| Crystal | Symmetry | Case | Functional | Remark | Result | measured |
|---|---|---|---|---|---|---|
| Ni$_4$TiGeO$_8$ | #216 | - | PBEsol+U | not the ground state | maximum local spin moment 1.668 μ_B | - |
| TiWO$_5$ | #31 | - | PET-OMat-S (machine-learned potential) | - | volume per atom 13.6 Å^3/atom | - |
| ordered Ge$_{1.5}$Si$_{1.5}$N$_4$ | #174 | - | GGA-PBEsol | - | lattice parameter a 7.864 angstrom; lattice constant c 3.006 angstrom; mass density 4.272 g/cc; mean nearest-neighbour (NN) spacing 1.772 angstrom; d$_{min}$(Ge–first shell) 1.833 angstrom; largest Ge–ligand distance in the first coordination shell 1.866 angstrom | - |
| InGa$_2$P$_2$As | #156 | - | GGA-PBEsol | - | average electron effective mass 0.06 m_0 | - |
| Sr2OCl2 | Cmmm | - | DFT-LDA | doubtful | directionally averaged hole effective mass (harmonic mean) 1.950 m_0 | - |
| GaAlB$_2$N$_4$ | #160 | - | SCAN | - | calculated lowest direct band-gap energy E$_{dir}$ 4.004 eV | - |
| HfTaSi | #62 | - | GGA-PBE | - | volume per atom 17.7 Å^3/atom | - |
| ordered Ga$_{0.5}$Al$_{1.5}$O$_3$ | #148 | R-3 order with 50% unlike pairs | PBE+D3(BJ) | - | calculated E$_g$ 4.59 eV | Ga0.5Al1.5O3 (alloy, R-3c): band gap = 7.88 eV (film, XPS energy-loss onset) |
| ScBN$_2$ | #187 | - | r2SCAN meta-GGA | - | density of states N(E) averaged over approximately E$_F$ ± 0.2 eV 0.320 states/eV per atom; mean Fermi speed 1.860 10⁵ m/s | - |
| Hf$_3$V$_2$Se$_{10}$ | #164 | +3% biaxial strain in the (0001) plane | PBE+D3(BJ) | - | ⟨σ$_∥$⟩ (tension positive) 4.454 GPa | - |
| Y$_3$CF$_5$ | #189 | at 4 GPa | r2SCAN meta-GGA | - | lattice parameter a 6.437 angstrom; lattice constant c 3.433 angstrom; mass density 5.037 g/cc; mean nearest-neighbour (NN) spacing 2.271 angstrom; d$_{min}$(Y–first shell) 2.222 angstrom; largest Y–ligand distance in the first coordination shell 2.267 angstrom | - |
| W2MoO9 | P4/mmm | at 8 GPa | DFT-LDA | - | volume per atom 13.1 Å^3/atom | - |
| antifluorite dimagnesium germanide | #225 | - | SevenNet-0 (machine-learned potential) | - | shear modulus (VRH average) 20.10 GPa; Young's modulus (Voigt–Reuss–Hill average) 52.89 GPa; second-order elastic constant C$_{11}$ 76.39 GPa; second-order elastic constant C$_{12}$ 33.46 GPa; second-order elastic constant C$_{44}$ 19.24 GPa; isotropic Poisson ratio (VRH) 0.316 | shear modulus = 46.9 GPa (single crystal, isotropic average of measured single-crystal elastic constants), C11 = 117.9 GPa (sound velocities), C12 = 23 GPa (single crystal, 298 K, adiabatic), C44 = 46.5 GPa (sound velocities) |
| Ti3Hf2C2N3 | Imm2 | +2% biaxial strain in the (001) plane | DFT-LDA | - | density of states N(E) averaged over approximately E$_F$ ± 0.2 eV 0.346 states/eV per atom | - |
| PbZnTe$_2$ | #166 | - | rSCAN | - | density of states N(E) averaged over approximately E$_F$ ± 0.2 eV 0.115 states/eV per atom | - |
| MoVS4 | P-6m2 | - | PBE+D3(BJ) | - | formation enthalpy -1.00 eV atom⁻¹ | - |